{"formula": "In₂Sb₃", "sg": "P-3m1", "xc": "GGA-PBE", "formation energy from the elements [eV/atom]": 0.06}
{"formula": "GeHfN2O", "sg": "Cm", "xc": "GGA-PBE", "calculated VBM–CBM gap [eV]": 2.36}
{"formula": "rock-salt CdS", "sg": "Fm-3m", "case": "(110) slab, thickness t = 5.7 Å", "xc": "GGA-PBE", "electron work function [eV]": 4.85, "expt.": "CdS (wurtzite, P63mc): work function 4.4 eV (n-type)"}
{"formula": "Br₂HfN₂Zr", "sg": "Pmm2", "xc": "PBE+D3(BJ)", "unit-cell parameter a [Å]": 3.578, "unit-cell parameter b [Å]": 4.106, "lattice parameter c [Å]": 8.643, "density [g/cm3]": 5.984, "mean nearest-neighbour distance [Å]": 2.334, "average distance from Zr to its 4 nearest neighbors [Å]": 2.142}
{"formula": "FeB-type SiTi", "case": "vanadium at the titanium position, 12.5% V-doped", "xc": "GGA-PBE", "unit-cell parameter a [Å]": 6.478, "unit-cell parameter b [Å]": 3.641, "lattice parameter c [Å]": 4.984, "average distance from the dopant site to its 7 nearest neighbors [Å]": 2.591, "atomic volume change ΔΩ/Ω0 [%]": -1.504}
{"formula": "BeO", "sg": "P4₂/mnm", "case": "lithium at the beryllium position, 1 of 16 replaced", "xc": "r²SCAN", "calculated largest energy gap near the Fermi level [eV]": 7.667, "calculated ε(lowest unoccupied) − ε(highest occupied) [eV]": 0.000, "expt.": "undoped BeO (wurtzite, P63mc): band gap 10.6 eV"}
{"formula": "AlCo3", "sg": "Pm-3m", "xc": "optB88-vdW", "νH": 0.397}
{"formula": "wurtzite CdSe", "case": "(10-10) slab, thickness t = 3.8 Å", "xc": "r²SCAN", "valence band maximum below the vacuum level [eV]": 5.82, "expt.": "CdSe (wurtzite, P63mc): ionisation energy 6.62 eV (photothreshold)"}
{"formula": "Re2C", "sg": "P63/mmc", "case": "(10-10) surface, 9.9 Å film", "xc": "GGA-PBE", "specific surface energy [J/m²]": 3.56}
{"formula": "MoSTe", "sg": "P63mc", "case": "sheet, 3 layers", "xc": "GGA-PBEsol", "electron work function [eV]": 3.42}
{"formula": "Ba2AgO6I", "sg": "Fm-3m", "case": "Br substituting for I, 1 in 4", "xc": "SevenNet-l3i5 (machine-learned potential)", "substitution energy [eV]": 3.57}
{"formula": "cubic GaSb", "case": "(110) slab, thickness t = 4.3 Å", "xc": "HSE06@PBE", "calculated VBM–CBM gap [eV]": 1.52, "expt.": "bulk GaSb (sphalerite, F-43m): band gap 0.68 eV (298 K)"}
{"formula": "BiCdClO₂", "case": "neutral vacant cadmium site in a sheet, cell size N_atoms = 20", "xc": "RPBE+D3", "remark": "doubtful", "EA [eV]": 5.47}
{"formula": "AsRh₂", "sg": "Fm-3m", "case": "tin at the arsenic position, 1 of 8 replaced", "xc": "GGA-PBEsol", "density of states within about 0.4 eV of the Fermi energy [states/eV per atom]": 0.449}
{"formula": "Nb", "sg": "Im-3m", "xc": "WC", "density of states within about 0.2 eV of the Fermi energy [states/eV per atom]": 1.541, "⟨vF⟩ [10⁵ m/s]": 5.531}
{"formula": "Bi₃Se₄", "sg": "R-3m", "case": "two-dimensional (2D) nanosheet, 2-layer stack", "xc": "LDA", "electron work function [eV]": 4.76}
{"formula": "NbS₂", "sg": "P6₃/mmc", "case": "two-dimensional (2D) nanosheet, 1 layer thick", "xc": "GGA-PBE", "density of states within about 0.2 eV of the Fermi energy [states/eV per atom]": 0.839}
{"formula": "GaInO₃", "sg": "R-3", "case": "(0001) slab, thickness t = 18.8 Å", "xc": "GGA-PBEsol", "valence band maximum below the vacuum level [eV]": 6.24}
{"formula": "Hf₄SnZn", "sg": "C2/m", "case": "(010) slab, thickness t = 3.6 Å", "xc": "GGA-PBEsol", "calculated VBM–CBM gap [eV]": 0.00}
{"formula": "ordered Mg₀.₄Cd₀.₆Te", "sg": "R3m", "case": "(11-20) slab, thickness t = 4.6 Å", "xc": "SevenNet-0 (machine-learned potential)", "specific surface energy [J/m²]": 0.17}
{"formula": "HfPtSi", "sg": "Pnma", "case": "(001) slab, thickness t = 11.3 Å", "xc": "GGA-PBE", "remark": "doubtful: it includes the strain energy of another functional's geometry", "specific surface energy [J/m²]": 2.34}
{"formula": "Cs2SnI6", "sg": "Fm-3m", "xc": "GGA-PBE", "unit-cell parameter a [Å]": 12.04, "density [g/cm3]": 4.358, "mean nearest-neighbour distance [Å]": 3.210, "separation of the closest pair of atoms [Å]": 2.910, "expt.": "a = 11.628 Å (cubic, powder, 298 K, XRD Rietveld refinement)"}
{"formula": "ordered Sc₀.₅In₀.₅N", "sg": "P2/m", "case": "neutral scandium antisite on the indium site (site 2 of 2), 24-atom supercell, elemental reference states", "xc": "r²SCAN", "formation enthalpy [eV]": -4.46}
{"formula": "ZrLiSiAs", "sg": "P4/nmm", "case": "(100) surface, 3.6 Å film", "xc": "LDA", "electron work function [eV]": 4.59}
{"formula": "La₂ScTl₉", "sg": "P-3m1", "xc": "LAK", "remark": "doubtful: it includes the strain energy of another functional's geometry", "formation energy from the elements [eV/atom]": -0.05}
{"formula": "CsCl-type IK", "case": "(110) slab, thickness t = 9.2 Å", "xc": "r²SCAN", "remark": "doubtful: it includes the strain energy of another functional's geometry", "specific surface energy [J/m²]": 0.16, "expt.": "IK (Fm-3m): surface energy 0.139 J/m² ((001) face, extrapolated to 0 K, cleavage or contact angle)"}
{"formula": "Ge₃O₉Sb₂", "sg": "P6₃/m", "case": "two-dimensional (2D) nanosheet, 2-layer stack", "xc": "HSE06@PBE", "EA [eV]": 1.76}
{"formula": "GeLi₄O₄", "sg": "Cmcm", "xc": "HSE06@PBE", "calculated VBM–CBM gap [eV]": 5.89}
{"formula": "cubic perovskite BaO₃Zr", "xc": "GGA-PBEsol", "unit-cell parameter a [Å]": 4.190, "expt.": "a = 4.19 Å"}
{"formula": "LiMgSn", "sg": "F-43m", "case": "(110) slab, thickness t = 6.7 Å", "xc": "SevenNet-0 (machine-learned potential)", "specific surface energy [J/m²]": 0.41}
{"formula": "BaBiBrO₂", "sg": "I4mm", "xc": "MACE-MPA-0+D3(BJ) (machine-learned potential)", "formation energy from the elements [eV/atom]": -2.11}
{"formula": "MoSeTe", "sg": "P6₃mc", "case": "two-dimensional (2D) nanosheet, 1 layer thick", "xc": "PBE+D3(BJ)", "remark": "doubtful", "EA [eV]": 4.10}